1. manganese sulfide MnS$_{2}$ (Pnnm, No. 58): PBE cell volume per atom 14.4 Å^3/atom [measured: MnS2 (Pa-3): volume 18.76 Å³/atom (diffraction)]
2. tungsten oxide WO$_{3}$ (Pm-3m, No. 221), -0.8% biaxial strain in the (110) plane: PET-OMat-S (machine-learned potential) cell volume per atom 14.2 Å^3/atom [measured: unstrained WO3 (P21/c): volume 13.22 Å³/atom (diffraction)]
3. α-GeTe (R3m, No. 160): PBEsol cell volume per atom 27.4 Å^3/atom [measured: GeTe (Fm-3m): volume 27.27 Å³/atom (diffraction)]
4. Pb2SSe (R-3m), -1.5% uniaxial strain along [1-100]: PET-MAD-S 1.6 (machine-learned potential) cell volume per atom 28.0 Å^3/atom